Simulation summary

formula  symmetry  system  method  remark  result  experimental value
CsBrF2  R-3m  -  vdW-DF-cx  -  effective mass of electrons 1.36 mₑ  -
MgIn$_{2}$S$_{4}$ (magnesium indium sulfide)  R$\bar{3}$m, rhombohedral  -  r²SCAN+rVV10  -  effective mass of electrons 0.20 mₑ  -
C$_{16}$H$_{14}$IN$_{3}$O$_{2}$  P1, triclinic  -  r²SCAN+rVV10  -  theoretical band gap 3.2 eV  -
LuTe (lutetium monotelluride)  P$\bar{6}$m2, hexagonal  -  r²SCAN+D3(BJ)-ATM  -  volume 27 Å³ per atom  LuTe (Fm-3m): volume 26.48 Å³/atom (diffraction)
CsRb$_{2}$ReO$_{4}$  P$\bar{4}$2$_{1}$m, tetragonal  -  LDA  -  energy difference ΔE with respect to the I$\bar{4}$ ordered configuration -2.242 meV/atom  -
SOI$_{2}$  P2$_{1}$/m, monoclinic  -  PBEsol+D3  -  theoretical band gap 1.2 eV  -
Sr$_{2}$PtAuGa$_{12}$  I4/mmm, tetragonal  -  PET-OMAD-S (machine-learned potential)  without LO-TO splitting  maximum zone-center phonon frequency (no LO-TO splitting) 234 cm^-1  -
RuNi$_{5}$Cu$_{2}$  P$\bar{6}$m2, hexagonal  at a pressure of 10 GPa  SOGGA  -  electronic DOS in a window of about ±0.2 eV centered on the Fermi energy 1.574 states/eV per atom; spin polarization near E$_{F}$ -61.82 %; largest atomic spin magnetic moment 0.619 Bohr magnetons  -
Ge$_{3}$SeTe$_{2}$  P3m1, trigonal  -  r2SCAN  -  formation enthalpy -0.1 eV/atom  -
Ba$_{2}$RuMgN  P4/mmm, tetragonal  -  PBEsol  -  electronic DOS in a window of about ±0.2 eV centered on the Fermi energy 0.556 states/eV per atom; Hill shear modulus 26.08 GPa; Young's modulus (Voigt–Reuss–Hill average) 67.73 GPa; elastic constant C$_{11}$ 95.46 GPa; elastic constant C$_{12}$ 4.65 GPa; elastic constant C$_{13}$ 28.47 GPa  -
KSnTe$_{2}$  I4/mcm, tetragonal  -  SevenNet-l3i5 (machine-learned potential)  -  volume 35 Å³ per atom  -
ErNiO$_{2}$  R$\bar{3}$m, rhombohedral  -  PBEsol  not the ground state  unit-cell edge length a 3.510 angstrom; c lattice constant 16.57 angstrom; density 7.269 g cm⁻³; average nearest-neighbor distance 1.893 angstrom  -
TiIr$_{2}$Ga  I4/mmm, tetragonal  -  HSE06  -  theoretical band gap 0.0 eV  -
body-centered cubic molybdenum  -  -  HSE03  -  electronic DOS in a window of about ±0.2 eV centered on the Fermi energy 0.480 states/eV per atom; mean Fermi velocity ⟨v$_{F}$⟩ 9.120 10⁵ m/s  -
CaB4O7  Cmcm  +3.6% biaxial strain in the (001) plane, other dimensions held  HSE06  -  theoretical E$_{g}$ (direct) 8.369 eV  -
Cu$_{2}$SnGeO$_{6}$  Pmm2, orthorhombic  (001)-plane biaxial strain: -0.5%  OFR2  -  theoretical band gap 0.0 eV  -
Cd$_{2}$Hg$_{2}$SeTe$_{3}$  Cm, monoclinic  -  TM  doubtful: it includes the strain energy of another functional's geometry  formation enthalpy -0.2 eV/atom  -
ordered PbS$_{0.5}$Te$_{0.5}$  R$\bar{3}$m, rhombohedral  -  PBEsol  -  Hill shear modulus 29.31 GPa; Young's modulus (Voigt–Reuss–Hill average) 74.01 GPa; ΔE (vs. P4/mmm phase) -69.04 meV/atom; isotropic Poisson ratio (VRH) 0.263; longitudinal acoustic velocity (polycrystalline average) 3.337 km/s; transverse elastic wave velocity in the polycrystal 1.894 km/s  -
beta′-TaRu  -  -  r2SCAN  -  volume 16 Å³ per atom  volume 15.37 Å³/atom (diffraction)
Au4Co3IrTe8  R-3m  -  PBEsol  without LO-TO splitting  maximum zone-center phonon frequency (no LO-TO splitting) 265 cm^-1  -
Ag2HgSnSTe3  Cm  +1.6% biaxial strain in the (010) plane  GW (G₀W₀@r²SCAN)  -  theoretical E$_{g}$ (direct) 0.314 eV  -
Fe$_{2}$AsI  R3m, rhombohedral  at a pressure of 3 GPa  rev-vdW-DF2  -  magnetization M 0.5 μ_B/atom  -
MnNi2  P21/m  +3% uniaxial strain along [100]  SevenNet-0 (machine-learned potential)  -  E$_{strain}$ 3.245 meV/atom; uniaxial normal stress (compression negative) 2.958 GPa  -
MnIr$_{3}$O$_{8}$  R$\bar{3}$m, rhombohedral  -1% [11$\bar{2}$0] uniaxial strain  MS-B86bl  -  magnetization M 0.2 μ_B/atom  -
Xe (xenon)  P6$_{3}$/mmc, hexagonal  (0001)-plane biaxial strain: -1.2%  HSE06+BSE  -  lowest direct exciton binding energy 1.470 eV; spectral position of the lowest-energy bright exciton 5.902 eV; n(589 nm) with excitonic effects 1.584  unstrained Xe (solid, Fm-3m): exciton binding energy 1 eV (single crystal, n=1 Frenkel exciton), refractive index 1.443 (at 546.1 nm, solid at the triple point)
Ba2RuZnO6  Fm-3m  -  r2SCAN  not the ground state  formation enthalpy -2.1 eV/atom  -
In$_{2}$Si$_{5}$  R$\bar{3}$m, rhombohedral  -  rMS-RPBEl  doubtful  electronic DOS in a window of about ±0.2 eV centered on the Fermi energy 0.375 states/eV per atom  -
Hg3Zn4Te7  R3m  R3m order with 29% unlike pairs  r2SCAN  -  E$_{rel}$ (reference: R3m ordering, 43% unlike pairs) 0.205 meV/atom  -
CdP2  Pna21  +1% biaxial strain in the (100) plane  HSE06  -  theoretical E$_{g}$ (direct) 2.328 eV; directional harmonic mean hole mass ⟨1/m$_{h}$*⟩⁻¹ 0.587 mₑ; E$_{strain}$ 1.223 meV/atom; average in-plane normal stress (+ tensile, − compressive) 0.981 GPa  unstrained CdP2 (P43212): band gap 2.02 eV (single crystal, 293 K)
Ru3Co4Ni  Pm  -  MACE-MPA-0 (machine-learned potential)  -  lowest optical phonon frequency at Γ (imaginary shown as negative) 94.68 cm^-1  -
TiNi$_{2}$Al$_{5}$  P2/m, monoclinic  -  MACE-MPA-0 (machine-learned potential)  without LO-TO splitting  maximum zone-center phonon frequency (no LO-TO splitting) 351 cm^-1  -
TiCu2  Cmmm  -  PBEsol  -  volume 13 Å³ per atom  -